First-principles data

PBEsol+D3(BJ) run on HgSe [No. 136] finished: volume = 30.5 Å³/atom; vs measured: HgSe (F-43m): volume 28.07 Å³/atom (diffraction)